Simulation summary

Compound & Space group & System & observed & Theory & Remark & Result \\
\hline
tetragonal Ti3Ga & I4/mmm, tetragonal & - & Ti3Ga (P63/mmc): volume = 16.54 Å³/atom (diffraction) & DFT (r2SCAN) & - & average volume per atom 16.2 Å3/atom \\
hexagonal BaFe4O7 & P63/m, hexagonal & uniaxial strain ∥ [1-100]: +0.75% & - & HSE12 & not the ground state & calculated bandgap energy 3.31 eV \\
HgI & I4/mmm & - & - & r2SCAN+rVV10 & - & directional harmonic mean hole mass ⟨1/mh*⟩⁻¹ 0.549 m0 \\
IrSn & Pm-3m & - & - & PET-OMAD-S (machine-learned potential) & - & E − E(Cmcm) 285.9 meV atom⁻¹ \\
orthorhombic C3H3BrO2 & Cmc21, orthorhombic & pressure: 4 GPa & - & rVV10 & - & directional harmonic mean hole mass ⟨1/mh*⟩⁻¹ 2.795 m0; median photon energy hν for optical transitions 7.503 eV \\
hexagonal CuCrO2 & P63/mmc, hexagonal & - & volume = 10.92 Å³/atom (diffraction) & MACE-MPA-0 (machine-learned potential) & - & average volume per atom 11.5 Å3/atom \\
tetragonal CeBiTe & P4/nmm, tetragonal & - & - & DFT (LDA) & - & DOS within ~0.2 eV of EF 3.819 states/eV per atom; spin polarisation of the electronic states near the Fermi level 86.19 %; max. atomic spin moment ms 0.714 μ_B \\
orthorhombic Zr2V2CN3 & Cmmm, orthorhombic & - & - & DFT (r2SCAN) & - & formation energy from the elements -1.33 eV per atom \\
rhombohedral CdSe & R-3m, rhombohedral & - & CdSe (phase not stated): electron mass = 0.13 m_e (300 K, zincblende and wurtzite not distinguished) & rev-vdW-DF2 & doubtful: the gap is so narrow that the bands may be inverted & electron effective mass m* 0.06 m0 \\
cubic RbTaO3 & Pm-3m, cubic & in the unit cell of KTaO3 & - & vdW-DF3-opt1 & doubtful & directional harmonic mean hole mass ⟨1/mh*⟩⁻¹ 1.397 m0 \\
monoclinic Ca2Ti2SnO8 & C2/m, monoclinic & - & - & DD-RSH-CAM & - & calculated bandgap energy 6.47 eV \\
MgS & P63mc & - & MgS (Fm-3m): refractive index = 2.271 (at 589 nm, 298 K); MgS (rock salt, Fm-3m): electronic permittivity = 5.1 & DFT (PBEsol) & - & lowest zone-center optical phonon frequency (negative if imaginary) 42.95 1/cm; average high-frequency dielectric constant 4.118; n∞ (orientational average) 2.029; refractive index difference ne − no 0.009 \\
orthorhombic MnFe4Pt3Pd4 & Pmmm, orthorhombic & [100], [010] shear strain component = +1.5% & - & DFT (PBEsol) & not the ground state & average nearest-neighbour interatomic distance 2.639 Å; min. Pd–1NN distance 2.611 Å; longest Pd–X distance (X = first-shell neighbor) 2.767 Å \\
tetragonal URh5Al2 & I4/mmm, tetragonal & - & - & DFT (LDA) & - & formation energy from the elements -0.81 eV per atom \\
tetragonal ZrMnPt2 & I-4m2, tetragonal & ferromagnetic alignment & - & DFT (r2SCAN) & - & net magnetic moment μ 0.97 μB/atom \\
orthorhombic TaRh2B4 & Immm, orthorhombic & in the unit cell of TaCo2B4 & - & HSE12 & - & calculated bandgap energy 0.00 eV \\
RhPt3Pd2 & P4/mmm & - & - & MACE-MPA-0 (machine-learned potential) & - & average volume per atom 15.3 Å3/atom \\
orthorhombic Ta3NbW2Ag2 & Pmm2, orthorhombic & - & - & DFT (PBEsol) & - & formation energy from the elements 0.17 eV per atom \\
C4H8N2OS & P21/c & - & - & DFT (LDA) & - & calculated bandgap energy 2.75 eV \\
orthorhombic MnFeCo2Ni4 & Pmm2, orthorhombic & -4.5% (001) biaxial strain, out-of-plane dimension fixed & - & MACE-MPA-0 (machine-learned potential) & - & elastic strain energy 67.11 meV atom⁻¹; average in-plane normal stress (+ tensile, − compressive) -24.08 GPa \\
cubic MgLaYAl & P-43m, cubic & - & - & DFT (r2SCAN) & - & average volume per atom 27.4 Å3/atom \\
tetragonal Zn2SiS4 & I-42d, tetragonal & - & - & DFT (PBEsol) & - & directional harmonic mean hole mass ⟨1/mh*⟩⁻¹ 1.487 m0 \\
tetragonal Y5CSe4 & I4/m, tetragonal & - & - & TASK & - & DOS within ~0.2 eV of EF 0.417 states/eV per atom \\
orthorhombic Pt5TiGe3 & Amm2, orthorhombic & in the unit cell of Pt5NiGe3 & - & PBEsol+DMFT & - & largest local d moment surviving at long times in the paramagnet 0.147 μ_B; largest instantaneous d-shell moment m_inst 1.582 μ_B; quasiparticle mass enhancement factor m*/mb 1.050 \\